Computed values

compound, space group, system, functional, remark, calculated band gap [eV], experiment
CdHgSe2, Pmn2_1, -, DFT (r2SCAN), doubtful: so small a gap may close between the k-points, 0.07, -
BiSb3Se4Te2, Pm, "sheet, 1 monolayer", HSE06@PBE, -, 1.36, -
AlVSe4, C2, -, DFT (r2SCAN), -, 0.54, -
In2SeS, P3m1, "sheet, 1 monolayer", DFT (LDA), -, 1.54, -
Ga2TeSe, P6_3mc, "sheet, number of layers: 3", GLLB-SC, -, 1.28, "GaTe0.5Se0.5 (alloy, monoclinic, C2/m): band gap 1.8 eV (nanostructure, photoluminescence)"
GeSiO4, C222_1, -, DFT (r2SCAN), -, 4.92, -
ε-bismuth sesquioxide, -, -, HSE06@PBE, -, 3.31, Bi2O3 (phase not stated): band gap 2.8 eV (n-type electrode)
LuInO3, C2/m, -, DFT-PBE, -, 2.48, -
Hf3CN2, Fmmm, -, DFT-PBE, -, 0.00, -
WMoS4, Pmma, "sheet, 1 layer", HSE06@PBE, -, 2.35, "WMoS4 (alloy, P63/mmc): optical gap 1.87 eV (1 layer, reflectance contrast at room temperature)"
zirconium silicon selenide(100) slab, P4/nmm, 3.6 Å thick film, SCAN, -, 0.00, -
Al5P2As3, I-4m2, -, hybrid DFT (HSE06), -, 2.11, -
CdHgS2(11-20) slab, R3m, 8.3 Å thick film, HSE06@PBE, -, 2.00, -
InGaS3(001) slab, C2/m, 14.0 Å thick film, DFT-PBEsol, -, 0.00, bulk InGaS3 (P61): band gap 2.73 eV (imaging spectroscopic ellipsometry)
ScAlN2(11-20) slab, P3m1, 8.3 Å thick film, DFT-PBE, -, 2.09, -
diphosphorus triselenide, P2_1/c, "sheet, 1 monolayer", hybrid DFT (HSE06), -, 2.69, -